Computed values

r2SCAN predicts that monoclinic Pb2BrClF2 (#11) has a V/N of 21.4 Å^3/atom.
PBE0 predicts that rhombohedral KBrF6 (potassium hexafluorobromate) (#148) has a V/N of 20.5 Å^3/atom.
PBE gives orthorhombic BaGaSb (#63) a V/N of 36.1 Å^3/atom.
r2SCAN+U gives FeRuO4 (P21/c) a V/N of 10.5 Å^3/atom.
r2SCAN+U predicts that monoclinic KVSi2O6 (#15) has a V/N of 11.4 Å^3/atom.
r2SCAN gives trigonal Na2CrMoS4 (#156) a V/N of 18.4 Å^3/atom.
r2SCAN gives tetragonal RbCuMnS2 (#119) a V/N of 21.4 Å^3/atom.
r2SCAN+U gives monoclinic AgNiF3 (#12) a V/N of 13.0 Å^3/atom.
r2SCAN gives tetragonal LuCr2Al4 (#139) a V/N of 16.5 Å^3/atom.
r2SCAN predicts that gamma-yttrium disilicate (#14) has a V/N of 12.9 Å^3/atom. Experiment gives Y2Si2O7 (C2/m) a volume of 12.92 Å³/atom (280 K, diffraction).
r2SCAN predicts that KAlICl3 (Pnma) has a V/N of 33.3 Å^3/atom.
PBE gives orthorhombic Ba2InBSe5 (#26) a V/N of 30.6 Å^3/atom.
r2SCAN gives cubic ScCrTcRu (#216) a V/N of 14.5 Å^3/atom.
r2SCAN gives SrCu2Sn2 (C2/m) a V/N of 22.3 Å^3/atom.
r2SCAN+rVV10 gives tetragonal Rb2PtCl5 (#123) a V/N of 29.4 Å^3/atom.
r2SCAN+rVV10 gives orthorhombic Rb2CaO2 (#72) a V/N of 21.7 Å^3/atom.
r2SCAN+rVV10 predicts that triclinic CsSb2BSe5 (#2) has a V/N of 32.4 Å^3/atom.
r2SCAN+rVV10 gives orthorhombic K2Cd3Te4 (#72) a V/N of 34.8 Å^3/atom.
r2SCAN gives cubic Tl3SnS4 (#217) a V/N of 26.5 Å^3/atom.
r2SCAN gives YFe2H3 (R-3m) a V/N of 10.1 Å^3/atom.
PBE predicts that hexagonal BeAl3B5 (#189) has a V/N of 8.9 Å^3/atom.
r2SCAN+U gives Cd2FeO4 (Pbam) a V/N of 11.7 Å^3/atom.
r2SCAN+rVV10 gives rhombohedral Sc7NCl12 (#148) a V/N of 20.7 Å^3/atom.
r2SCAN+U+rVV10 predicts that monoclinic Mn4AsCl5 (#12) has a V/N of 24.4 Å^3/atom.
r2SCAN+U predicts that monoclinic NiOsO3(OH) (#4) has a V/N of 9.2 Å^3/atom.
r2SCAN predicts that Cs2TlSrBr5 (Ima2) has a V/N of 47.0 Å^3/atom.
r2SCAN gives LiPdAu2Sn4 (P63mc) a V/N of 22.0 Å^3/atom.
PBE predicts that Bi2Te3 (P-3m1) has a V/N of 37.9 Å^3/atom. Measurements on Bi2Te3 (R-3m) find a volume of 33.95 Å³/atom (diffraction).
r2SCAN+rVV10 gives wurtz-stannite AgCd2GaSe4 a V/N of 26.4 Å^3/atom.
PBE gives orthorhombic Zn2NCl (#33) a V/N of 17.8 Å^3/atom.
PBE gives tetragonal BaCu2O2 (#141) a V/N of 17.0 Å^3/atom. Experiment gives it a volume of 16.48 Å³/atom (diffraction).
r2SCAN gives tetragonal KCuAlF6 (#113) a V/N of 13.0 Å^3/atom.